α-strontium metatantalate, (001) surface plane by r2SCAN meta-GGA (remark: perhaps lowered by a distortion) -> surface energy 0.98 J/m²
Li2HfAl in #216 by r2SCAN meta-GGA -> shear modulus 32 GPa, Young's modulus 80 GPa
Zr2GaC in P63/mmc, (20-21) surface by r2SCAN meta-GGA -> surface energy 1.85 J/m²
ordered Hf0.5Zr0.5Ru2Si in #123, (112) surface plane by r2SCAN meta-GGA -> surface energy 2.32 J/m²
WP3 in #62, (301) surface plane by r2SCAN meta-GGA -> surface energy 1.13 J/m²
Ti4N3 in I4/mmm, (001) surface by r2SCAN meta-GGA -> surface energy 1.84 J/m²
SrNb2O6 (strontium metaniobate) in #60 by HSEsol -> calculated least direct gap 5.41 eV, density 5.23 g/cm³, energy above competing phases 18 meV/atom [experimental value: SrNb2O6 (P21/c): band gap 4.18 eV (powder, UV-vis diffuse reflectance absorption edge); SrNb2O6 (monoclinic, P21/c): density 5.11 g/cm³ (298 K)]
NaNbN2 in #146 by r2SCAN meta-GGA -> formation energy -0.94 eV per atom
CrTaO4 (chromium(III) tantalate) in #60 by r2SCAN meta-GGA -> net magnetic moment 0.00 μB per atom
zinc-blende gallium(III) arsenide in #216, (331) surface plane by r2SCAN+rVV10 (remark: may be polar) -> surface energy 1.13 J/m² [experimental value: GaAs (F-43m): surface energy 0.87 J/m² ((110) face, fracture energy, fracture experiments)]
KAg3Bi3AuCr16O56 in #79 by r2SCAN meta-GGA -> density 4.04 g/cm³, cohesive energy 4.52 eV/atom
CaSi2B2O8 in #2 by r2SCAN meta-GGA -> calculated band gap 6.74 eV
VWTe4 in #31 by r2SCAN+rVV10 -> density 8.26 g/cm³, energy above competing phases 95 meV/atom, cohesive energy 4.13 eV/atom, states at Fermi level 0.30 per eV per atom
Co3Ni in #194, (0001) surface plane, slab: large by r2SCAN meta-GGA -> adsorption energy of H2O by r2SCAN -0.44 eV, adsorption energy of NH3 by r2SCAN -0.88 eV, adsorption energy of H2O less that of NH3 by r2SCAN 0.44 eV
Sc2ZrRe3Os2 in #166, (10-11) surface plane by r2SCAN meta-GGA -> surface energy 2.49 J/m²
Ba15Ca8Mo8O48 in F-43m by r2SCAN meta-GGA -> density 5.50 g/cm³, cohesive energy 5.76 eV/atom, states at Fermi level 0.326 per eV per atom